KTe (P63/mmc): calculated and measured properties

Lattice constant a: lab: 5.654 Å (diffraction) | calculated: HSE06 hybrid DFT 5.626 Å; r2SCAN meta-GGA 5.605 Å
Volume: lab: 42.70 Å³/atom (diffraction) | calculated: Hartree-Fock 49.12 Å³/atom; HSE06 hybrid DFT 42.75 Å³/atom; GGA-PBEsol 40.03 Å³/atom; PET-OMat-S (machine-learned potential) 42.91 Å³/atom; GGA-PBE 43.14 Å³/atom; r2SCAN meta-GGA 42.1 Å³/atom; r²SCAN+rVV10 40.61 Å³/atom; DFT-LDA 37.56 Å³/atom; optPBE-vdW 42.32 Å³/atom
Lattice constant c: lab: 12.339 Å (diffraction) | calculated: r2SCAN meta-GGA 12.38 Å; HSE06 hybrid DFT 12.48 Å